Li4Ge5O12 (P-1): calculated and measured properties

### Volume
| source | value | notes |
|---|---|---|
| r²SCAN+rVV10 | 9.74 Å³/atom | calculated |
| r2SCAN meta-GGA | 9.89 Å³/atom | calculated |
| lab | 9.88 Å³/atom | diffraction |